DFT results

NiAs-type PtSn (P63/mmc), -0.8% biaxial strain in the (11-20) plane | WC | D(E) averaged from about 0.2 eV below to about 0.2 eV above E_F: 0.373 states/eV per atom | mean carrier speed at the Fermi energy: 9.734 10⁵ m/s | elastic strain energy: 1.312 meV per atom | mean biaxial stress (tension positive): -1.334 GPa
PdGeSe4 (#10) | LDA | D(E) averaged from about 0.2 eV below to about 0.2 eV above E_F: 0.319 states/eV per atom
L12 Fe3Ga, ε_biax = +2% in the (001) plane | HSE03 | D(E) averaged from about 0.2 eV below to about 0.2 eV above E_F: 0.488 states/eV per atom | degree of spin polarisation around E_F: -48.67 % | largest local spin magnetic moment μ_spin: 3.059 Bohr magnetons | elastic strain energy: -11.85 meV per atom | mean biaxial stress (tension positive): -3.090 GPa; vs measured: unstrained Fe3Ga (Fm-3m): ordered moment 2.5 μB (for Fe)
LaPt3Zn2 (#191) | vdW-DF-cx | D(E) averaged from about 0.2 eV below to about 0.2 eV above E_F: 0.367 states/eV per atom
Ge7C (Amm2) | SG4 | D(E) averaged from about 0.2 eV below to about 0.2 eV above E_F: 0.143 states/eV per atom
Ni2AuGa (P4/mmm), +2.4% biaxial strain in the (001) plane, other dimensions held | r2SCAN+rVV10 | D(E) averaged from about 0.2 eV below to about 0.2 eV above E_F: 0.446 states/eV per atom | mean carrier speed at the Fermi energy: 2.304 10⁵ m/s | elastic strain energy: 16.69 meV per atom | mean biaxial stress (tension positive): 8.512 GPa
Ca2O2Cl3 (#12), -1% uniaxial deformation along [100] | MN15-L | D(E) averaged from about 0.2 eV below to about 0.2 eV above E_F: 0.579 states/eV per atom
Ti5TaAu2 (#115) | mBEEF | D(E) averaged from about 0.2 eV below to about 0.2 eV above E_F: 0.715 states/eV per atom
CaIrMnSi2 (#119) | PBEsol+SOC | D(E) averaged from about 0.2 eV below to about 0.2 eV above E_F: 0.404 states/eV per atom | largest local spin magnetic moment μ_spin: 2.511 Bohr magnetons | largest magnitude of the atomic orbital moment μ_L: 0.078 Bohr magnetons
Sc3PdGa5 (#189) | HSE06 | D(E) averaged from about 0.2 eV below to about 0.2 eV above E_F: 0.198 states/eV per atom
Ru (R-3m) | LDA | D(E) averaged from about 0.2 eV below to about 0.2 eV above E_F: 0.836 states/eV per atom | mean carrier speed at the Fermi energy: 5.604 10⁵ m/s
Ta5Cu (#65) | HISS | D(E) averaged from about 0.2 eV below to about 0.2 eV above E_F: 0.437 states/eV per atom